formula; symmetry; case; functional; remark; result; experiment
Cd3Hg2S5; R3m; -1% uniaxial strain along [0001]; DFT (PBEsol); -; lowest optical-branch frequency at the BZ center (negative for an imaginary mode) 21.32 cm⁻¹; -
orthorhombic CdCu2GeS2Se2; Fmm2; biaxial ε_∥ = -2.4%, (001) plane; DFT (r2SCAN); -; "E_strained − E_unstrained 6.484 meV/atom; mean biaxial stress (tension positive) -2.065 GPa"; -
monoclinic SnO2; C2/m; -; vdW-DF-C09; -; volume 14.7 Å³/atom; SnO2 (P42/mnm): volume = 11.97 Å³/atom (diffraction)
tetragonal AuScBa2O4; P4/mmm; -; DFT (r2SCAN); -; calculated direct gap E_g,dir 2.289 eV; -
rhombohedral AlGaZn3O6; R3m; -; hybrid DFT (HSE06); -; CBM effective mass 0.29 m_0; -
monoclinic AgNCO; P2_1/m; +2% biaxial strain in (001), no Poisson relaxation; DFT-LDA; without LO-TO splitting; ω_max(Γ) 2263 cm⁻¹; unstrained AgNCO (P21/m): highest zone-centre phonon = 2152 cm⁻¹ (powder, FT-IR absorption)
ZrSnSSe3; Cm; -; r2SCAN0+SOC; -; calculated direct gap E_g,dir 2.529 eV; -
monoclinic AlZnCu4; C2/m; biaxial ε_∥ = -1.5%, (100) plane; DFT (r2SCAN); doubtful: it relaxed to a cell whose proportions differ from the given one's by over 8%; "average DOS within approximately ±0.2 eV of the Fermi level 0.247 states/eV per atom; E_strained − E_unstrained 2.622 meV/atom; mean biaxial stress (tension positive) -2.279 GPa"; -
SiO2; C2; -2.4% biaxial strain in the (010) plane, other dimensions held; DFT (r2SCAN); without LO-TO splitting; ω_max(Γ) 1227 cm⁻¹; unstrained SiO2 (rutile (stishovite), P42/mnm): highest zone-centre phonon = 967 cm⁻¹ (Raman scattering)
Mg5ZnO6; P-6m2; -1% biaxial strain in the (11-20) plane; DFT (PBEsol); -; "lowest optical-branch frequency at the BZ center (negative for an imaginary mode) 117.5 cm⁻¹; lattice thermal conductivity at 300 K, averaged over x, y and z 29.76 W/m-K; lattice thermal conductivity perpendicular to the c axis at 300 K 29.36 W/m-K; c-axis κ_lat at 300 K 30.56 W/m-K; isotopically pure lattice thermal conductivity κ_pure at 300 K, averaged over x, y and z 31.01 W/m-K"; -
monoclinic Ga2InP2As; Cm; -; DFT (r2SCAN); without LO-TO splitting; ω_max(Γ) 367 cm⁻¹; -
monoclinic Bi2SrO4; C2/m; using the CaBi2O4 cell parameters; hybrid DFT (HSE06); -; calculated VBM–CBM gap 2.74 eV; -
monoclinic AuAgI2; C2/m; -; WC; -; calculated VBM–CBM gap 2.06 eV; -
tetragonal HgBeGeS4; I-4; -; mBJ; -; hole effective mass (harmonic mean over directions) 1.418 m_0; -
triclinic ordered ZnSn0.25Ge0.75N2; P1; -; DFT (PBEsol); doubtful; static ε_r 11.3; -
tetragonal MgBa2S2I2; I4/mmm; -; BLYP+D3(BJ); -; volume 31.6 Å³/atom; -
tetragonal SnSi5; I-4m2; +3.6% strain applied along the [110] axis; GFN1-xTB (tight binding); -; "E_strained − E_unstrained 7.177 meV/atom; uniaxial normal stress (compression negative) 2.827 GPa"; -
rhombohedral Li2RbSbBr6; R-3; biaxial ε_∥ = +0.8%, (0001) plane; vdW-DF-cx; -; "E_strained − E_unstrained 0.482 meV/atom; mean biaxial stress (tension positive) 0.291 GPa"; -
cubic KCsTe; F-43m; -; r2SCAN+D3(BJ)-ATM; -; static ε_r 6.0; -
rhombohedral La2AsTe; R-3m; -; hybrid DFT (HSE06); -; lowest optical-branch frequency at the BZ center (negative for an imaginary mode) 99.03 cm⁻¹; -
trigonal Ga5InP3Sb3; P3m1; -; PET-MAD-S 1.6 (machine-learned potential); -; lowest optical-branch frequency at the BZ center (negative for an imaginary mode) 27.97 cm⁻¹; -
orthorhombic ordered Ge0.25Sn0.625Si0.125; Cmm2; -; SevenNet-0 (machine-learned potential); -; lowest optical-branch frequency at the BZ center (negative for an imaginary mode) 32.27 cm⁻¹; -
monoclinic Mo2WS2Se4; Cm; -; DFT (PBEsol); -; calculated VBM–CBM gap 0.92 eV; -
tetragonal BiTi2Zr2Sb; I4mm; -; hybrid DFT (HSE06); -; lowest optical-branch frequency at the BZ center (negative for an imaginary mode) 75.34 cm⁻¹; -